When unstrained Si (Fd-3m) is measured, the volume is 20.02 Å³/atom (diffraction). Within r2SCAN meta-GGA, lonsdaleite Si (ε_[11-20] = +1.5%, uniaxial) is found to have an atomic volume of 20.3 Å^3/atom. AlGaF6 (R-3) was studied in DFT (PBEsol), where its atomic volume equals 11.3 Å^3/atom. Within DFT (PBEsol), NiGa2 (P-3m1) is found to have a mean density of states in a window of roughly ±0.2 eV centred on E_F of 0.429 states/eV per atom. In the lab, unstrained SiC (3C, F-43m) shows a smallest direct gap of 6.0 eV (298 K). 3C-SiC (F-43m) ((110)-plane biaxial strain: +3%) was studied in GW (G₀W₀@PBEsol), where its computed minimum direct energy gap equals 5.103 eV.